GGA-PBE run on (311)-oriented fcc indium surface, 10.1 Å film finished: mean distance to the nearest neighbour = 3.201 Å, distance between the film's outermost nuclei = 8.333 Å, shortest distance between two atoms = 3.195 Å
GGA-PBEsol run on alpha-CdSO4 [Pmn21], (100) surface, 9.8 Å film finished: ionization energy = 7.65 eV
GGA-PBEsol run on ZrTiPd2Si4 [Pm], substitutional Bi impurity at the Si site (BiSi) (site 1 of 4), 1 in 16 finished: substitution energy = 1.95 eV
r2SCAN meta-GGA run on SnGe [Fmmm], neutral missing Sn atom (VSn), under +3% of biaxial strain in the (001) plane, 36-atom cell, Sn-rich (remark: doubtful: it includes the strain energy of another functional's geometry) finished: defect formation energy = 0.94 eV
rSCAN run on PtGe2 [Pnnm], (100) surface, 11.5 Å film finished: density of states within about 0.2 eV of the Fermi level = 0.464 states/eV per atom
PBE0@PBE run on CdTeMoO6 [P-421m], sheet, 1 layer finished: electron affinity = 4.00 eV
GGA-PBEsol run on (100)-oriented Mn2Fe2Co surface [C2/m], 17.2 Å film finished: surface energy = 3.26 J/m2
GGA-PBEsol run on Mo6InSe8 Chevrel phase finished: density of states within about 0.4 eV of the Fermi level = 0.542 states/eV per atom
GGA-PBEsol run on (10-10)-oriented NiAs-type BiNi surface, 7.1 Å film finished: mean distance to the nearest neighbour = 2.572 Å, distance between the film's outermost nuclei = 5.778 Å, shortest distance between two atoms = 2.489 Å
WC run on simple cubic Ge [Pm-3m] finished: volume = 19.1 Å³/atom; vs experiment: Ge (Fd-3m): volume 22.64 Å³/atom (298 K, diffraction)
r2SCAN meta-GGA run on wurtzite beryllium oxide, neutral O self-interstitial (O_{i}), under +2.4% of biaxial strain in the (0001) plane, 36-atom cell, Be-rich (remark: doubtful: it includes the strain energy of another functional's geometry) finished: defect formation energy = 9.01 eV
GGA-PBEsol run on W3Ag [Pm-3m], (111) surface, 6.9 Å film finished: mean distance to the nearest neighbour = 2.728 Å, distance between the film's outermost nuclei = 5.055 Å, shortest distance between two atoms = 2.698 Å
GGA-PBEsol run on Mg2CdZnS4 [R-3m], (11-20) surface, 9.2 Å film finished: mean distance to the nearest neighbour = 2.438 Å, distance between the film's outermost nuclei = 7.846 Å, shortest distance between two atoms = 2.274 Å
PET-OMat-S (machine-learned potential) run on (11-20)-oriented In2NAs surface [P3m1], 5.8 Å film finished: surface energy = 0.37 J/m2
HSE06@PBE run on (11-20)-oriented CdZn2Se3 surface [P3m1], 4.2 Å film finished: calculated band gap = 3.05 eV
DFT-LDA run on ScAlN2 [R3m], neutral missing Al atom (VAl), 28-atom cell (remark: doubtful) finished: largest spin moment on one atom = 0.465 μB
PET-OMat-S (machine-learned potential) run on silver [R-3m] finished: volume = 17.8 Å³/atom; vs experiment: Ag (Fm-3m): volume 17.05 Å³/atom (293 K, diffraction)
GGA-PBEsol run on WMoN2 [P63/mmc], substitutional Sb impurity at the W site (SbW), 25% Sb finished: density of states within about 0.4 eV of the Fermi level = 0.381 states/eV per atom
PBE0@PBE run on M'-YTaO4 [P2/c], (010) surface, 5.5 Å film finished: ionization energy = 9.27 eV
GGA-PBE run on Y3LuO6 [R3], Ba substituting for Y (site 1 of 3), 1 in 9 finished: lattice constant a = 5.812 Å, lattice constant c = 15.27 Å, mean distance from the doped site to its 6 nearest neighbours = 2.698 Å, change in volume per atom = 3.032 %
GGA-PBE run on Hf2ZrC2N [P3m1], substitutional Sn impurity at the Hf site (SnHf) (next to 6 C), under +2.4% of biaxial strain in the (0001) plane, 25% Sn finished: density of states within about 0.4 eV of the Fermi level = 0.226 states/eV per atom
GGA-PBEsol run on Tl2WCl6 [Fm-3m], neutral H interstitial, 36-atom cell (remark: doubtful) finished: density of states within about 0.4 eV of the Fermi level = 0.801 states/eV per atom
r²SCAN+rVV10 run on C4Si [R-3m], neutral missing Si atom (VSi), 70-atom cell, C-rich finished: defect formation energy = 6.10 eV
SevenNet-l3i5 (machine-learned potential) run on TiTaSi4 [F222], neutral Ti antisite on the Ta site (TiTa), 36-atom cell, from the pure elements finished: defect formation energy = -0.36 eV